Crystal, Symmetry, Case, Theory, Remark, Result, experiment
BaSrNb2O6, Fm-3m, on the lattice of BaSrTi2O6, DFT (PBE), -, density of states within about 0.2 eV of the Fermi level 0.234 states/eV per atom, -
tetragonal Mn-Fe-Pt compound MnFe2Pt9, P4/mmm, -, r2SCAN meta-GGA, -, magnetic moment 1.18 μB/atom, -
MgHgZnO3, Cm, at 8 GPa, r2SCAN meta-GGA, -, computed smallest direct gap 0.486 eV, -
tetragonal InGaN2 (indium gallium nitride), P-4m2, +0.5% biaxial strain parallel to (001), GFN1-xTB (tight binding), without LO-TO splitting, highest zone-center phonon 434 cm-1, -
orthorhombic TiPtSi (titanium platinum silicide), Pnma, +0.8% biaxial strain parallel to (001), r2SCAN meta-GGA, -, computed band gap 0.00 eV, -
AlB2-type VB2, P6/mmm, -0.8% uniaxial strain along [1-100], DFT (PBE), without LO-TO splitting, highest zone-center phonon 942 cm-1, -
trigonal GaAlN2 (gallium aluminum nitride), P3m1, at the lattice parameters of InAlN2, r2SCANh, -, computed smallest direct gap 2.583 eV, -
hexagonal Ti5Si3C, P6_3/mcm, -, DFT (PBEsol), -, volume 13.5 Å³/atom, -
hcp Cr, P6_3/mmc, -, DFT (PBEsol), -, computed band gap 0.00 eV, "Cr (bcc, Im-3m): band gap 0 eV (a metal, no gap)"
orthorhombic NbZr2TiSi8 (niobium zirconium titanium silicide), Amm2, -, r2SCAN meta-GGA, -, density of states within about 0.4 eV of the Fermi level 0.348 states/eV per atom, -
trigonal InAlN2 (indium aluminum nitride), P3m1, -1.5% uniaxial deformation along [0001], DFT (PBEsol), doubtful, mean electronic relative permittivity 6.213, -
rhombohedral SbAs, R3m, shear strain of +1.5% between the [11-20] and [0001] directions, DFT-LDA, -, density of states within about 0.2 eV of the Fermi level 0.072 states/eV per atom; energy relative to the unstrained cell 0.848 meV/atom; shear stress 0.711 GPa, -
Sc3PbC, Pm-3m, -, DFT (PBEsol), -, volume 18.3 Å³/atom, -
ScGaN2, P3m1, +5.4% shear strain between [11-20] and [0001], DFT-LDA, -, hole mass (harmonic mean over directions) 0.953 m_e, -
tetragonal HgIn2S4 (mercury indium sulfide), P-42m, -, DFT (PBE), -, volume 27.0 Å³/atom, HgIn2S4 (Fd-3m): volume 22.57 Å³/atom (diffraction)
monoclinic In6Te2Se3S, Cm, -1.5% biaxial strain parallel to (010), PBE+D3(BJ), -, lattice constant a 16.91 Å; lattice constant b 4.143 Å; lattice constant c 12.41 Å; density 5.544 g/cm³; mean distance to the nearest neighbour 2.657 Å; shortest distance from S to its first shell of neighbours 2.535 Å, -